formula  space group  system  functional  remark  result  measured
ordered Sn0.6Si0.4  Cm  -  SevenNet-0 (machine-learned potential)  -  Hill shear modulus 16.46 GPa; Young's modulus E in the Hill approximation 44.59 GPa; polycrystalline Poisson's ratio ν (Hill average) 0.355; theoretical Vickers hardness (Hv, empirical model) 2.485 GPa; polycrystalline P-wave velocity 3.948 km/s; transverse wave speed cT in a polycrystalline solid 1.873 km/s  -
CaHfH6  R-3m  -  PET-OMat-S (machine-learned potential)  -  formation energy -0.31 eV/atom  -
ordered Na0.5Li0.5TaS3  R32  -  SevenNet-l3i5+D3(BJ) (machine-learned potential)  without LO-TO splitting  ω_max(Γ) 480 cm^-1  -
HfTiS4  P2/m  -  r2SCAN+rVV10  without LO-TO splitting  ω_max(Γ) 352 cm^-1  -
Hf4Ta3  Imm2  3 GPa  AM05  -  V/N 19.4 Å^3/atom  -
Ti2Pd3AlCl2  I-4m2  -  LDA  -  near-Fermi-level density of states (DOS, window half-width ≈ 0.2 eV) 0.657 states/eV per atom  -
TaVSn2S6TeSe  P3m1  +0.8% biaxial strain in the (0001) plane  rVV10  -  lattice strain Δd/d0 of the (0001) planes -0.585 %  -
ZrAlB4  Pmmm  +1% (001) biaxial strain  LDA  without LO-TO splitting  ω_max(Γ) 958 cm^-1  -
LaPt  Cmcm  -  r2SCAN  doubtful: it includes the strain energy of another functional's geometry  formation energy -1.29 eV/atom  formation enthalpy -199 kJ/mol (298 K, high temperature calorimetry)
LiCuAg6O4  C2  -2% (010) biaxial strain  PBE  doubtful: the cells may differ in a second way, such as a distortion that only some of them made, so their differences needn't come from the stated change  V/N 14.8 Å^3/atom  -
Bi5SbSe2Te7  P3m1  -0.5% (0001) biaxial strain  r2SCAN+D3(BJ)  -  E_strain 0.379 meV/atom; mean in-plane stress (negative in compression) -0.371 GPa  -
Co2NiCu  R3m  +2.4% biaxial (10-10) strain at constant perpendicular cell length  PBEsol  -  net magnetic moment μ 0.93 μB/atom  -
Rh3Cu3Al2  R-3m  -  MACE-MPA-0 (machine-learned potential)  -  formation energy -0.30 eV/atom  -
ZrSSe  -  2D sheet  HSE06  -  calculated lowest direct band-gap energy E_dir 2.078 eV  -
Ge2SiN4  P21/m  +1.6% biaxial strain in the (001) plane  LDA  -  a 7.959 Å; b 3.053 Å; cell length c 7.822 Å; ρ 4.640 g cm⁻³; average distance from each atom to its closest neighbor 1.777 Å; distance from germanium to the closest atom in its first coordination shell 1.825 Å  -
Ni3B  Pnma  uniaxially strained by +1.2% along [010]  PBEsol  -  V/N 9.1 Å^3/atom  unstrained Ni3B (Pnma): volume 9.48 Å³/atom (293 K, diffraction)
LaAs3O8  Cm  -  HSE06@PBE  -  calculated Eg 3.68 eV  -
Eu2Fe12As4P3  P-6  -  PBE+U  -  V/N 13.6 Å^3/atom  -
VW2MoSi8  P2/m  +1% biaxial strain in the (010) plane  r2SCAN  -  near-Fermi-level density of states (DOS, window half-width ≈ 0.4 eV) 0.241 states/eV per atom; E_strain 4.598 meV/atom; mean in-plane stress (negative in compression) 5.455 GPa  -
ZnCdSe2  P3m1  -  PBE  -  calculated Eg 0.64 eV  ZnCdSe2 (alloy, F-43m): band gap 2.1 eV (experimental value quoted from Adachi's 2009 compilation)
TaC2  P6/mmm  -  SCAN  -  near-Fermi-level density of states (DOS, window half-width ≈ 0.2 eV) 0.424 states/eV per atom; Fermi velocity averaged over the Fermi surface 8.114 10⁵ m/s  -
LiSrGaP2  I-4m2  uniaxially strained by +1% along [110]  SevenNet-l3i5 (machine-learned potential)  -  E_strain 0.345 meV/atom; uniaxial stress (+ tensile, − compressive) 0.539 GPa  -
MgGaAlO4  Imma  +3% biaxial (001) strain at constant perpendicular cell length  GLLB-SC  -  calculated Eg 6.28 eV  -
ordered ZnS0.5Se0.25Te0.25  P3m1  ordered P3m1 structure with 30% unlike-atom pairs  r2SCAN  doubtful: it includes the strain energy of another functional's geometry  relative energy vs. the P3m1 ordering with 20% heteroatomic pairs 0.138 meV/atom  -
DyLaNi2C4  Amm2  -1.2% (001) biaxial strain  PBEsol  -  a 7.401 Å; b 4.455 Å; cell length c 6.029 Å; ρ 7.799 g cm⁻³; average distance from each atom to its closest neighbor 1.834 Å; distance from nickel to the closest atom in its first coordination shell 1.928 Å  -
Ba2LaNbO6  C2/m  -3% biaxial (100) strain at constant perpendicular cell length  PBEsol  doubtful  E_strain 33.02 meV/atom  -
VHfTaC3  P-3m1  -  rVV10  -  calculated Eg 0.00 eV  -
TaZrN2  P-6  -  PET-OMAD-S (machine-learned potential)  -  V/N 11.9 Å^3/atom  -
AgCrSeTe  R3m  +1.5% (0001) biaxial strain  PBEsol  -  V/N 26.3 Å^3/atom  -
rhombohedral LaGaO3  R-3c  started as R-3c  vdW-DF-cx  -  formation energy -2.93 eV/atom  -
AuCu3As2  P-4m2  -  SCAN  -  near-Fermi-level density of states (DOS, window half-width ≈ 0.2 eV) 0.325 states/eV per atom  -
ordered ReS1.5Te0.5  P3m1  with the lattice vectors of W2S3Te  PBE  -  net magnetic moment μ 0.07 μB/atom  -